PBE+D3(BJ) run on Sc2SeTe2 (R3m) finished: elastic stiffness coefficient c13 = 16.66 GPa, elastic stiffness coefficient c33 = 51.92 GPa, elastic stiffness coefficient c44 = 14.87 GPa, isotropic Poisson ratio (VRH) = 0.248
r²SCAN+rVV10 run on brucite H2MgO2 (P-3m1) finished: length of lattice vector a = 3.122 Å, unit-cell edge length c = 4.582 Å, crystal density = 2.503 g/cm³, average nearest-neighbour interatomic distance = 1.188 Å; vs experiment: a = 3.147, c = 4.769 Å (brucite, 299 K, X-ray diffraction), density = 2.4 g/cm³ (brucite)
PW91 run on zinc-blende GeSi finished: mean atomic volume = 22.3 Å³ per atom
rVV10 run on alpha-BeCl2 (Ibam), +2% biaxial strain in the (100) plane finished: minimum optical phonon frequency ω_min at the Γ point (imaginary modes negative) = 80.13 cm⁻¹
r²SCAN run on Al4NPAs2 (Cm), -3% biaxial strain in the (001) plane finished: E(ε) − E(0) = 17.94 meV atom⁻¹, half-trace of the in-plane stress tensor (compression negative) = -5.238 GPa
GGA-PBE run on Fe3In2Pr (P6/mmm) finished: mean atomic volume = 18.8 Å³ per atom
PET-OMat-S (machine-learned potential) run on PtReS2Te2 (Imm2) finished: mean atomic volume = 24.4 Å³ per atom
PET-OMat-S (machine-learned potential) run on PdAuGe2 (Pmn21) finished: ΔH_f = -0.19 eV/atom
MACE-MPA-0+D3(BJ) (machine-learned potential) run on AlP (F-43m), on the lattice of AlAs finished: isotropic shear modulus μ (Hill approximation) = 44.78 GPa, VRH-averaged elastic modulus E = 108.6 GPa, elastic stiffness coefficient c11 = 106.0 GPa, elastic stiffness coefficient c12 = 41.66 GPa, elastic stiffness coefficient c44 = 55.90 GPa, isotropic Poisson ratio (VRH) = 0.213
AM05 run on antiperovskite Ca3PbO (Pm-3m), +1% uniaxial strain along [110] finished: minimum optical phonon frequency ω_min at the Γ point (imaginary modes negative) = 97.98 cm⁻¹
PET-OMAD-S (machine-learned potential) run on BeLa3PS4 (P-43m), +1% biaxial strain in the (001) plane finished: mean atomic volume = 25.1 Å³ per atom
r²SCAN run on CrO12W3 (Pmmm) finished: computed E_gap = 0.00 eV
DFT-LDA run on CdInS2Cl (P2/m) finished: effective mass of electrons = 0.18 mₑ
DFT-LDA run on rock-salt CNb (Fm-3m) finished: ΔH_f = -0.64 eV/atom; vs experiment: formation enthalpy = -140.7 kJ/mol (298 K)
RPBE run on AlCo2Ga (P4/mmm), +1% biaxial strain in the (110) plane finished: computed E_gap = 0.00 eV
r²SCAN run on BaCaO6V2 (P-6m2) (remark: doubtful) finished: density of states N(E) averaged over approximately E_F ± 0.2 eV = 0.328 states/eV per atom, spin polarisation in the vicinity of the Fermi level = 53.39 %
GGA-PBEsol run on HfO3Pb (P4mm), on the lattice of PbTiO3 finished: minimum optical phonon frequency ω_min at the Γ point (imaginary modes negative) = 60.69 cm⁻¹
SevenNet-0 (machine-learned potential) run on BaO6PbTi2 (I4mm) finished: mean atomic volume = 14.5 Å³ per atom
optB88-vdW run on BrClV (Cm), +1% uniaxial strain along [100] finished: total magnetic moment per atom = 0.00 μB/atom
PET-MAD-S 1.6 (machine-learned potential) run on PX-phase O3PbTi, +1.5% biaxial strain in the (001) plane finished: mean atomic volume = 15.0 Å³ per atom; vs experiment: unstrained O3PbTi (I4/m): volume = 14.65 Å³/atom (293 K, diffraction)
GGA-PBEsol run on γ-AlTi, -1% uniaxial strain along [100] finished: mean atomic volume = 15.7 Å³ per atom
LAK run on IrMoO5 (Amm2), -2.4% biaxial strain in the (001) plane, other dimensions held finished: density of states N(E) averaged over approximately E_F ± 0.2 eV = 0.222 states/eV per atom
GGA-PBEsol run on Co3Pd (C2/m), -0.75% biaxial strain in the (001) plane finished: length of lattice vector a = 8.727 Å, cell parameter along the b axis = 5.063 Å, unit-cell edge length c = 4.383 Å, crystal density = 10.27 g/cm³, average nearest-neighbour interatomic distance = 2.431 Å, smallest first-neighbour distance of cobalt = 2.389 Å
r²SCAN run on N8Nb2Ti3W3 (P3m1) finished: mean atomic volume = 10.2 Å³ per atom
PBE+D3(BJ) run on W5S6Se4 (Cm) finished: mean atomic volume = 18.4 Å³ per atom
PBE+D3(BJ) run on Al2NP (Amm2) finished: mean atomic volume = 14.2 Å³ per atom
vdW-DF-cx run on MoTaSe4 (P-6m2) finished: mean atomic volume = 21.1 Å³ per atom
MACE-MPA-0 (machine-learned potential) run on NdO6SrTaZn (F-43m) (remark: not the ground state) finished: minimum optical phonon frequency ω_min at the Γ point (imaginary modes negative) = -257.3 cm⁻¹
GGA-PBEsol run on La2NiO6Si (P4/mmm) (remark: doubtful) finished: largest single-site spin moment (m_max) = 0.454 μ_B
MACE-MPA-0 (machine-learned potential) run on Cd2SSe (P3m1), P3m1 order with 17% unlike pairs finished: mean atomic volume = 28.2 Å³ per atom
PBE+U run on CoFe3O8Zr2 (C2/c) finished: largest single-site spin moment (m_max) = 3.720 μ_B
MACE-MPA-0 (machine-learned potential) run on Fe2Co2PtNi (P4mm) finished: elastic stiffness coefficient c44 = 128.5 GPa